With DFT-HSE06, we obtain for WMoO5 (space group Amm2) (at 2 GPa) a density of states N(E) averaged over approximately EF ± 0.2 eV of 0.186 states/eV per atom.
Calculations on MgZr3Ir2NiGa2 (space group Amm2) with DFT-HSE06 yield a calculated bandgap of 0.00 eV.
With PBEsol+SOC, we obtain for Co4Cu (space group I4/m) a net magnetization of 1.30 μB per atom.
Calculations on NaBaTiBiO6 (space group F-43m) with DFT-r2SCAN yield an effective mass of electrons of 0.35 m_e.
With DFT-HSE06, we obtain for Pb2SrCaSe4 (space group P2/m) a mean distance d_avg of the 6 nearest atoms from the Se site of 3.079 angstrom.
Calculations on BaCuPS4 (space group I-4) with DFT-r2SCAN yield an effective mass of electrons of 1.54 m_e.
Calculations on Sc2CF2 (space group R-3m) with rev-vdW-DF2 yield a cell volume per atom of 13.2 Å3/atom.
With DFT (LDA), we obtain for C26H34N4 (space group P-1) (at 1 GPa) a calculated bandgap of 1.48 eV.
With DFT (LDA), we obtain for Os2Fe4GaSn (space group Amm2) (-2.4% biaxial strain in the (010) plane) a net magnetization of 1.05 μB per atom.
Calculations on LaLuCu2O5 (space group Cm) (+3.6% uniaxial strain along [010], other dimensions held) with PBEsol+DMFT yield a largest local d moment surviving at long times in the paramagnet of 0.410 Bohr magnetons, a largest instantaneous d-shell magnetic moment of 0.914 Bohr magnetons and a quasiparticle mass enhancement factor m*/mb of 1.875.
With PET-OMat-S (machine-learned potential), we obtain for Ca8Cu (space group Fm-3m) a bulk modulus of 18 GPa.
With DFT-r2SCAN, we obtain for LuBiC3N6 (space group R3) a calculated lowest direct band-gap energy E_dir of 3.273 eV.
Calculations on cubic perovskite BaNbO3 (space group Pm-3m) with DFT-PBEsol yield a bulk modulus of 187 GPa.
With r2SCAN+rVV10, we obtain for NiCu (space group P3m1) (at 2 GPa) a density of states N(E) averaged over approximately EF ± 0.2 eV of 0.945 states/eV per atom, a Fermi-surface average of vF of 3.064 10⁵ m/s, a DOS spin polarization near EF of -66.36 % and a maximum site-projected spin moment of 0.605 Bohr magnetons.
With DFT-PBEsol, we obtain for TaTi2O6 (space group P312) a density of states N(E) averaged over approximately EF ± 0.4 eV of 0.577 states/eV per atom, a DOS spin polarization near EF of 26.72 %, a maximum site-projected spin moment of 0.297 Bohr magnetons and a relative energy vs. the P-31m ordering with 67% heteroatomic pairs of 52.14 meV atom⁻¹.
With DFT-PBEsol, we obtain for In5AlP6 (space group Pm) an effective mass of electrons of 0.08 m_e.
With revM11, we obtain for BeZn3Se2Te2 (space group Pmm2) a calculated lowest direct band-gap energy E_dir of 6.890 eV and a median optical transition energy of 10.68 eV.
With HSE06+D3, we obtain for C6FI2N3O6 (space group C2) (at 1 GPa) a calculated bandgap of 2.90 eV.
Calculations on KCN5O2 (space group Cc) (-1.5% biaxial strain in the (001) plane, other dimensions held) with DFT-r2SCAN (remark: doubtful) yield a direction-averaged hole mass mh (harmonic mean) of 4.177 m_e.
Calculations on TeAsI (space group P21/m) (+2.4% biaxial strain in the (100) plane) with r2SCAN+D3(BJ) yield a cell volume per atom of 33.6 Å3/atom.
With DFT-r2SCAN, we obtain for CoPd2 (space group Cmcm) a calculated bandgap of 0.00 eV.
With DFT-PBEsol, we obtain for UCuP2 (space group I4/mmm) (+4.5% biaxial strain in the (001) plane) a unit cell dimension a of 3.890 angstrom, a unit-cell parameter c of 17.15 angstrom, a ρ of 9.306 g/cc, a mean nearest-neighbour (NN) spacing of 2.567 angstrom, a smallest first-neighbour distance of copper of 2.413 angstrom and a longest center-to-vertex distance in the Cu coordination polyhedron of 2.751 angstrom. Measurements on unstrained UCuP2 (I4/mmm) find a = 3.803 Å (tabulated in-plane U-U distance). Measurements on unstrained UCuP2 (tetragonal) find a density of 9.01 g/cm³.
With MACE-MPA-0 (machine-learned potential), we obtain for Ca3Al3Sn2NbO14 (space group P321) (remark: doubtful: the cell is unstable against strain in DFT) a G_VRH of 28.28 GPa, a Young's modulus E in the Hill approximation of 77.02 GPa, a stiffness matrix element C11 of 113.8 GPa, a stiffness matrix element C12 of 77.36 GPa, a stiffness matrix element C13 of 68.55 GPa and a stiffness matrix element C33 of 198.0 GPa.
With DFT (LDA), we obtain for C12H8N2Te4 (space group P-1) a density of states N(E) averaged over approximately EF ± 0.4 eV of 0.096 states/eV per atom.